Computed values

With LDA (VWN), we obtain for Mn2Fe3 (space group C2/m) a calculated E_gap of 0.00 eV.

With r2SCAN meta-GGA, we obtain for LaYAl2O6 (space group R32) (+0.75% isotropic strain within the (10-10) plane) an atomic volume of 10.7 Å³ per atom.

Calculations on Pd3AgCoIn (space group P3m1) with DFT-LDA yield a ΔHf of -0.08 eV/atom.

Calculations on YSi2NbO8 (space group I-4) with DFT (PBE) yield a calculated smallest direct gap of 2.731 eV.

With DFT (PBE), we obtain for an ultrathin sheet of TaMoTe4 a mean NN distance of 2.778 Å, an out-of-plane distance between the outermost atoms of 4.335 Å, a unit cell dimension a of 3.362 Å, a lattice constant b of 13.06 Å and a mean Mo-site bond distance (CN = 8) of 2.819 Å.

With rigid-ion Morse (force field), we obtain for anatase titanium(IV) oxide (space group I41/amd) (sheared by +3% between the [100] and [001] axes) a strain energy per atom of 2.384 meV atom⁻¹ and a shear stress σs of 2.231 GPa.

Calculations on ZrNb2 (space group Fd-3m) with DFT (PBEsol) yield a lowest zone-center optical phonon frequency (negative if imaginary) of 106.8 cm^-1.

With DFT (PBE), we obtain for rocksalt caesium chloride (space group Fm-3m) an atomic volume of 45.0 Å³ per atom. In the lab, it shows a volume of 43.24 Å³/atom (diffraction).

With r²SCAN+D3(BJ), we obtain for AlB3P4 (space group Pmm2) a ρ of 2.122 g cm⁻³, a mean NN distance of 1.909 Å, a unit cell dimension a of 3.340 Å, a lattice constant b of 7.207 Å, a cell parameter along the c axis of 5.961 Å and an average distance from the P site to its first coordination shell of 1.911 Å.

With SevenNet-l3i5 (machine-learned potential), we obtain for K2ReF4Cl2 (space group P4/mmm) (remark: without LO-TO splitting) an ω_max(Γ) of 549 cm^-1.

Calculations on CuNi3In2 (space group P-6m2) with RPBE yield a density of states within about 0.2 eV of the Fermi energy of 0.527 states/eV per atom.

Calculations on NaCoO2 (sodium cobalt oxide) (space group Pmmn) (uniaxial [001] strain of +2%, laterally clamped) with DFT (PBE) yield a mean NN distance of 2.008 Å, a shortest Co–neighbor distance in the first coordination shell of 1.889 Å and a longest Co–neighbour distance in the first coordination sphere of 1.900 Å.

With PET-OMat-S (machine-learned potential), we obtain for In2PAs (space group P-4m2) (+2.25% biaxial strain in the (001) plane) (remark: without LO-TO splitting) an ω_max(Γ) of 271 cm^-1.

Calculations on GaB2N2P (space group P3m1) (on the lattice of AlB2N2P) with r2SCAN meta-GGA yield a mean NN distance of 1.737 Å and a mean Ga-site bond distance (CN = 4) of 1.883 Å.

Calculations on NiGeSTe (space group R3m) with DFT (PBE) yield a density of states within about 0.2 eV of the Fermi energy of 0.626 states/eV per atom and a mean Fermi velocity ⟨vF⟩ of 6.417 10⁵ m/s.

With DFT (PBEsol), we obtain for AuMn (space group Pm-3m) (using the VMn cell parameters) a density of states at the Fermi energy of 1.121 states/eV per atom, a mean Fermi velocity ⟨vF⟩ of 3.594 10⁵ m/s, a spin polarization near the Fermi level of -56.95 %, a single-crystal elastic constant C11 of 407.6 GPa, a single-crystal elastic constant C12 of 470.5 GPa and a single-crystal elastic constant C44 of 226.7 GPa.

Calculations on Zn4S3Te (space group P3m1) with r²SCAN+D3(BJ) yield a lowest zone-center optical phonon frequency (negative if imaginary) of 41.01 cm^-1.

With PET-OMat-S (machine-learned potential), we obtain for PtNi3GeSi3 (space group Pm) a GH of 62.64 GPa and a Young's modulus (Voigt–Reuss–Hill average) of 165.7 GPa.

Calculations on SnGeSe4 (space group P21/c) with DFT-LDA yield a ΔHf of -0.15 eV/atom.

With r2SCAN meta-GGA, we obtain for SnGe4Si7 (space group Cm) (uniaxial [010] strain of +2.25%, laterally clamped) a calculated smallest direct gap of 0.644 eV.

Calculations on Li2TiF6 (space group P42/mnm) (-1.5% uniaxial strain along [100], other dimensions held) with DFT (PBE) yield a static relative permittivity of 10.3.

With DFT (PBE), we obtain for an ultrathin sheet of SnGeS4 a mean NN distance of 2.474 Å, an out-of-plane distance between the outermost atoms of 2.910 Å, a unit cell dimension a of 3.569 Å, a lattice constant b of 6.198 Å and a mean S-site bond distance (CN = 3) of 2.516 Å.

Calculations on B2 RuAl (space group Pm-3m) with DFT (PBE) yield an atomic volume of 13.5 Å³ per atom. Experiment gives it a volume of 13.39 Å³/atom (diffraction).

Calculations on ScGaAl2N4 (space group P3m1) with PET-OMat-S (machine-learned potential) (remark: without LO-TO splitting) yield an ω_max(Γ) of 765 cm^-1.